{"compound": "Na2MoO4", "space_group": "Cmcm", "system": "on the lattice of Na2CrO4", "method": "PBE", "softest optical mode frequency at q = 0 (negative if unstable) [cm^-1]": 26.48}
{"compound": "trigonal Ge1 O8 Si2 Ti1", "space_group": "P3m1", "system": "at 20 GPa", "method": "r2SCAN", "me* [mₑ]": 0.87}
{"compound": "gray Se", "method": "HSE06@PBE", "calculated bandgap energy [eV]": 1.68, "experiment": "band gap = 1.8 eV (hexagonal selenium, quoted experimental value)"}
{"compound": "rhombohedral Pd4 S5 Se3", "space_group": "R3", "system": "+3% biaxial strain in the (10-10) plane, other dimensions held", "method": "PET-OMat-S (machine-learned potential)", "strain-induced change in total energy [meV/atom]": 17.83, "average in-plane stress (tensile positive) [GPa]": 4.763}